DFT results

We ran PBEsol on TiHfSi2 (Pmmm) and found that its mass density is 7.551 g/cm3, its mean nearest-neighbor separation is 2.687 Å, its unit-cell edge length a is 3.754 Å, its b-axis length is 3.844 Å and its avg. NN distance at the Hf site (12 neighbors) is 2.810 Å.
We ran GW (G₀W₀@PBEsol) on 2H-WSe2 (P63/mmc) and found that its calculated E_gap is 1.21 eV. In the lab, it shows a band gap of 1.2 eV (2H, bulk, indirect).
When cubic CaPbPt6O8 (Pm-3) is calculated with MACE-MPA-0 (machine-learned potential), the lowest Γ-point phonon frequency excluding acoustic modes (imaginary reported as negative) is 81.12 cm^-1.
We ran MACE-MPA-0 (machine-learned potential) on orthorhombic ScBa2TaO6 (Amm2) (remark: without LO-TO splitting) and found that its maximum zone-center phonon frequency (no LO-TO splitting) is 735 cm^-1.
We ran LAK on rhombohedral Ni4FeRu3 (R-3m) (at 2.5 GPa) and found that its average DOS within approximately ±0.2 eV of the Fermi level is 0.850 states/eV per atom, its spin polarization near E_F is -2.76 % and its maximum local spin moment is 3.150 μ_B.
When rhombohedral LiCd5O3F5 (R3m) (+0.5% biaxial strain in the (0001) plane) is calculated with PBEsol, the strain energy is 0.217 meV/atom and the average in-plane normal stress (+ tensile, − compressive) is 0.532 GPa.
We ran PBE on In2GaAlSb4 (P3m1) and found that its E_form is -0.11 eV per atom.
We ran MACE-MPA-0 (machine-learned potential) on In6AsSb5 (Cm) and found that its bulk modulus B is 42 GPa.
When orthorhombic PbBiFeTiO6 (Imm2) (+2% biaxial strain in the (001) plane) is calculated with PET-OMat-S (machine-learned potential), the strain energy is 4.856 meV/atom and the average in-plane normal stress (+ tensile, − compressive) is 2.841 GPa.
We ran PBEsol on RbYOSe (Pmm2) (on the lattice of RbYOS) (remark: doubtful) and found that its orientationally averaged electronic relative permittivity ε_r,∞ is 4.020.
We ran SevenNet-0+D3(BJ) (machine-learned potential) on 6H-zinc(II) selenide (P63mc) (started as P63mc) and found that its average volume per atom is 22.8 Å³ per atom. Experimentally, ZnSe (F-43m) has a volume of 22.55 Å³/atom (diffraction).
We ran PBE on ScInSi2O7 (C2) (+4.5% shear strain between [010] and [001]) and found that its strain energy is 6.485 meV/atom and its shearing stress is 3.780 GPa.
When monoclinic BiScN2 (C2/m) is calculated with PBEsol, the average volume per atom is 13.9 Å³ per atom.
We ran GW (G₀W₀@LDA) on orthorhombic titanium orthosilicate (Cmmm) (+1.6% biaxial strain in the (001) plane) and found that its calculated E_gap is 2.79 eV.
We ran LDA on tetragonal chromium monocarbide (I4/mmm) (on the lattice of CrN) and found that its net magnetization is 0.00 μ_B/atom.
We ran PBEsol on tetragonal ThBi2 (P4/nmm) and found that its average volume per atom is 31.0 Å³ per atom. In experiments on ThBi2 (P4/nmm), the volume is 31.27 Å³/atom (diffraction).
When trigonal In2Ga2As3Bi (P3m1) is calculated with PET-OMat-S (machine-learned potential), the G_Hill is 17.67 GPa, the Hill Young's modulus E_H is 46.61 GPa, the elastic stiffness constant C11 is 61.05 GPa, the elastic stiffness constant C12 is 29.77 GPa, the elastic stiffness constant C13 is 30.84 GPa and the elastic stiffness constant C33 is 86.63 GPa.
When WTi3Si4 (Pmm2) (-1% biaxial strain in the (010) plane) is calculated with PW91, the calculated E_gap is 0.00 eV.
We ran PBE on CdSnF6 (R-3) (+1.5% biaxial strain in the (0001) plane) and found that its strain energy is 0.321 meV/atom and its average in-plane normal stress (+ tensile, − compressive) is 0.203 GPa.
We ran rSCAN on monoclinic silver(I) carbonate and found that its calculated E_gap is 0.73 eV. Experimentally, it has an optical gap of 2.36 eV (from a Tauc plot for an indirect gap, at an unstated temperature, by diffuse reflectance, on a powder).
We ran PBE on tetragonal PbSrTi2O6 (P4mm) and found that its calculated E_gap is 1.93 eV. In the lab, Pb0.5Sr0.5TiO3 (alloy) shows an optical gap of 3.55 eV (film).
We ran PBE on AgAuCd2As2 (R3m) (on the lattice of AgAuCd2Sb2) and found that its calculated E_gap is 0.00 eV.
We ran r²SCAN on tetragonal BiCuSeO (P4/nmm) and found that its average volume per atom is 17.3 Å³ per atom.
When Sn2Si3Ge5 (R3m) (-4.5% uniaxial strain along [1-100]) is calculated with RPBE, the calculated E_gap is 0.00 eV.